When LiCoO2 (R-3m) is measured, the highest zone-centre phonon is 595 cm⁻¹ (rhombohedral layered, Raman spectroscopy). layered LCO [R-3m, no. 166] was studied in PET-OMAD, harmonic, on a structure that the potential relaxed and DFT didn't (remark: without LO-TO splitting), where its top zone-centre optical mode equals 594 1/cm.
Heusler Pd2TiSn [Fm-3m] was studied in PET-OMat (a learned potential that was trained on PBE), at its own relaxed structure and not DFT's, where its ΔEf equals -0.6 eV atom⁻¹.
As measured, KCl (Fm-3m) has an electronic permittivity of 2.13 (NaCl type). potassium chloride was studied in revPBE, where its electronic dielectric constant equals 2.17.
half-Heusler MnIrSn was studied in vdW-DF-cx (remark: in its own antiferromagnetic order), where its total magnetic moment per atom equals 0.0 Bohr magnetons per atom.
monoclinic KSb5S8 [Pc, no. 7] was studied in r2SCAN+rVV10, where its mean atomic volume equals 26 Å³ per atom.
As measured, Nb3Al (Pm-3n) has a = 5.183 Å. A15 triniobium aluminide was studied in DFT (LDA), where its lattice constant a equals 5.106 Å.
Measurements on FeNi3 (Pm-3m) find a saturation moment per atom of 1.2 μB (Cu3Au type, ordered, approximate). Within r2SCAN+D3, awaruite (FeNi3) is found to have a total magnetic moment per atom of 1.3 Bohr magnetons per atom.
In the lab, Tl2Cd2(SO4)3 (P213) shows a volume of 14.69 Å³/atom (diffraction). cubic thallium cadmium sulfate [P213, no. 198] was studied in B3LYP, where its mean atomic volume equals 16 Å³ per atom.